How well do first-principles methods describe β-Cu2V2O7?

Thermal expansion at 300 K
- calculated, r²SCAN: 2.5 10⁻⁶/K
- calculated, r2SCAN, quasi-harmonic to first order: 2.9 10⁻⁶/K
- experiment: -3.7 10⁻⁶/K (295 to 723 K, high-temperature X-ray diffraction)

Density
- calculated, r²SCAN: 3.87 g/cm³
- calculated, r2SCAN+U+rVV10: 3.92 g/cm³
- calculated, r2SCAN+U: 3.85 g/cm³
- experiment: 3.869 g/cm³ (β (ziesite), calculated from X-ray cell)

Volume
- calculated, r2SCAN+U: 13.35 Å³/atom
- calculated, r2SCAN+U+rVV10: 13.15 Å³/atom
- calculated, r²SCAN: 13.29 Å³/atom
- experiment: 13.30 Å³/atom (diffraction)

Bulk modulus
- calculated, r²SCAN: 80 GPa
- calculated, r2SCAN+U: 84 GPa
- calculated, r2SCAN+U+rVV10: 84 GPa
- experiment: 53.9 GPa (single crystal, single-crystal X-ray diffraction in helium)

Band gap
- calculated, r2SCAN+U+rVV10: 2.09 eV
- calculated, r²SCAN: 1.37 eV
- calculated, r2SCAN+U: 2.12 eV
- calculated, HSE: 3.57 eV
- experiment: 2.22 eV (powder, diffuse reflectance)